Computed values

BN, 2D sheet, +3% biaxial strain in its plane; rev-vdW-DF2; VBM depth below vacuum: 6.08 eV
ordered Si0.5Ge0.25Sn0.25 in R3m; GGA-PBEsol; softest optical mode frequency at q = 0 (negative if unstable): 66.32 cm⁻¹
Sn3S2Se in Immm, on the lattice of Pb3S2Se; GGA-PBEsol (remark: doubtful: the gap is so narrow that the bands may be crossed or inverted); calculated Eg^dir: 0.025 eV
WMoS2Se2, 2D sheet, +1.5% biaxial strain in its plane; GGA-PBEsol; calculated Eg^dir: 1.369 eV
cristobalite-like BPO4, -2% biaxial strain in the (001) plane; GGA-PBE; softest optical mode frequency at q = 0 (negative if unstable): 228.4 cm⁻¹; ε∞ (isotropic average): 2.628; n_avg (long-wavelength limit, mean over directions): 1.621; birefringence (ne − no): 0.016 [expt.: unstrained BPO4 (I-4): size of the birefringence = 0.0056 (at 589 nm); unstrained BPO4 (high-cristobalite type, I-4): refractive index = 1.597 (at 589 nm, mean index); unstrained BPO4 (tetragonal I-4): electronic permittivity = 2.7 (single crystal, in the basal plane, 300 K, FTIR reflectivity)]
Pb2AlNbO6 in Pmm2; LDA; lattice parameter a: 3.902 Å; b: 7.737 Å; length of lattice vector c: 3.935 Å; calculated density: 8.811 g/cm^3; mean nearest-neighbor separation: 2.030 Å; minimum distance from Al to its nearest neighbors: 1.903 Å
GeSb2Se4, 2D sheet; r2SCAN+rVV10 (remark: doubtful); electron affinity: 4.67 eV
Sb2SeTe2, 2D sheet, -1% uniaxial strain along a shortest lattice vector; PBE+D3(BJ)+SOC (remark: doubtful); electron affinity: 4.77 eV
Li4Ti2PbSiO10 in P-4m2; SevenNet-l3i5 (machine-learned potential); softest optical mode frequency at q = 0 (negative if unstable): -107.1 cm⁻¹
Hf3InN4 in Pm-3m; LDA; heat of formation: -1.52 eV atom⁻¹
ScNi5 in P6/mmm, +2.4% biaxial strain in the (10-10) plane, other dimensions held; GGA-PBE; mean nearest-neighbor separation: 2.467 Å; minimum distance from Ni to its nearest neighbors: 2.388 Å; longest center-to-vertex distance in the Ni coordination polyhedron: 2.463 Å
ZrSnS4 in P2/m; r2SCAN+rVV10 (remark: without LO-TO splitting); highest Γ-point phonon frequency: 336 cm⁻¹
HfMoN2 in P-6m2; r²SCAN; mean atomic volume: 10.7 A^3/atom
ZrSiC2 in P63mc, +1.5% biaxial strain in the (0001) plane; GLLB-SC; reciprocal of the direction-averaged inverse hole effective mass: 0.945 m_0
CsNbO3 in Amm2; GGA-PBEsol; mean atomic volume: 17.0 A^3/atom [expt.: CsNbO3 (P21/c): volume = 18.67 Å³/atom (diffraction)]
NbMnSi in P-62m; SCAN; mean density of states in a window of roughly ±0.2 eV centred on EF: 0.858 states/eV per atom; spin polarization ratio near the Fermi energy: -39.13 %; highest spin magnetic moment among all atomic sites: 2.669 μ_B